Simulation summary

[HSE06] dolomite-type SrSnB2O6: calculated least direct gap = 6.29 eV
[r2SCAN+U] W2VCrO8 (space group C2/m): calculated least direct gap = 1.14 eV
[HSE06] CrO2 (space group Pnma): calculated least direct gap = 1.56 eV, density = 4.47 g/cm³, energy above competing phases = 117 meV/atom [measured: CrO2 (tetragonal, P42/mnm): density = 4.89 g/cm³ (298 K)]
[r2SCAN+U] Mg2VO3 (space group Immm): calculated least direct gap = 2.61 eV
[HSE06] Al3FeSr2O8 (space group P21): calculated least direct gap = 4.81 eV
[r2SCAN+U] NiP2O6 (space group C2/c): calculated least direct gap = 4.74 eV
[HSE06] Gd2SCl4 (space group C2/c): calculated least direct gap = 4.72 eV
[HSE06] CrRb2F5 (space group Pnma): calculated least direct gap = 5.81 eV
[HSE06] ordered BeTe0.5Se0.5 (space group P-4m2): calculated least direct gap = 2.62 eV
[HSE06] SbTeBr (space group Pnma): calculated least direct gap = 1.60 eV, calculated band gap with spin-orbit coupling = 1.21 eV
[HSE06] CuBSeS (space group I212121): calculated least direct gap = 2.58 eV
[HSE06] lanthanum oxytelluride (space group I4/mmm): calculated least direct gap = 3.06 eV, density = 6.52 g/cm³, energy above competing phases = -206 meV/atom
[r²SCAN] V2MnO4 (space group Fd-3m): calculated least direct gap = 0.54 eV
[HSE06] KBiP2S6 (space group P21): calculated least direct gap = 3.14 eV, calculated band gap with spin-orbit coupling = 2.29 eV [measured: optical gap = 2.3 eV (give or take 0.1, at room temperature, by diffuse reflectance, on a powder)]
[HSE06] MgSn2O5 (space group Cmcm): calculated least direct gap = 3.76 eV
[HSE06] Mg2SiO4 (space group Fd-3m): calculated least direct gap = 7.00 eV [measured: Mg2SiO4 (forsterite, Pnma): band gap = 8.7 eV (300 K, normal-incidence specular reflectance)]